Simulation summary

## As1 Be6 Bi1 P2 (space group Fmm2)
PBEsol+D3 results
density of states within about 0.4 eV of the Fermi level: 0.056 states/eV per atom

## In2Ga3As5 (space group Cm), Cd substituting for In (site 1 of 2), 1 in 6
vdW-DF-C09 results
remark: doubtful: it includes the strain energy of another functional's geometry
substitution energy: 0.7 eV

## (10-10)-oriented Pb1 Sc2 surface (space group P6<sub>3</sub>/mmc), 17.8 Å film
DFT-LDA results
density of states within about 0.2 eV of the Fermi level: 1.601 states/eV per atom

## Sb2 Sn1 Te4 (space group R-3m)
optB88-vdW results
volume: 35 Å³ per atom
expt.: volume = 31.94 Å³/atom (diffraction)

## beta-quartz GeO<sub>2</sub> (space group P6<sub>2</sub>22)
PBE+D3 results
volume: 17 Å³ per atom
expt.: GeO2 (P42/mnm): volume = 9.20 Å³/atom (diffraction)

## Al2 Nb1 Ru4 Ti1 (space group R-3m), neutral Ru-on-Al antisite defect (RuAl), 32-atom cell, from the pure elements
GGA-PBEsol results
defect formation energy: 2.5 eV

## ZnTe (space group P63mc), (10-10) surface, 11.1 Å film
HSE06@PBE results
ionization potential: 5.6 eV
expt.: ZnTe (phase not stated): ionisation energy = 5.76 eV (photothreshold)

## Co1 Rh1 (space group R-3m)
GGA-PBEsol results
remark: doubtful
spin polarisation near the Fermi level: -27.72 %

## (110)-oriented Ca1 O6 V2 surface (space group C2/m), 10.3 Å film
CHGNet 0.3.0 (machine-learned potential) results
surface energy: 0.3 J/m²

## Ba1 Hf1 O6 Sn1 Sr1 (space group P2/m)
r2SCAN meta-GGA results
volume: 14 Å³ per atom

## Co3 Ge1 Ni1 Si3 (space group Amm2)
GGA-PBEsol results
density of states within about 0.4 eV of the Fermi level: 0.620 states/eV per atom
spin polarisation near the Fermi level: -19.68 %
largest spin moment on one atom: 0.394 μB

## Ru2RhCoAl4 (space group P4/mmm), Mo substituting for Ru, 25% Mo
GGA-PBE results
lattice constant a: 5.955 Å
lattice constant c: 3.014 Å
mean distance from the doped site to its 8 nearest neighbours: 2.654 Å
change in volume per atom: 2.197 %

## (110)-oriented L10 NiCu surface, 3.5 Å film
DFT-LDA results
remark: doubtful
density of states within about 0.2 eV of the Fermi level: 1.834 states/eV per atom

## Mo1 Na1 O2 (space group R-3m)
r2SCAN meta-GGA results
density of states within about 0.2 eV of the Fermi level: 0.261 states/eV per atom
mean Fermi velocity: 6.694 10⁵ m/s

## Al1 As3 In2 (space group I-4m2), P-on-As substitution (PAs) (next to 2 Al and 2 In), 1 in 15
r2SCAN meta-GGA results
lattice constant a: 4.199 Å
lattice constant c: 17.87 Å
mean distance from the doped site to its 4 nearest neighbours: 2.492 Å
change in volume per atom: -0.707 %

## (001)-oriented α-cristobalite SiO<sub>2</sub> surface, 5.3 Å film
PBE0@PBE results
electron affinity: 3.6 eV
expt.: SiO2 (amorphous): electron affinity = 0.9 eV (300 K, approximate)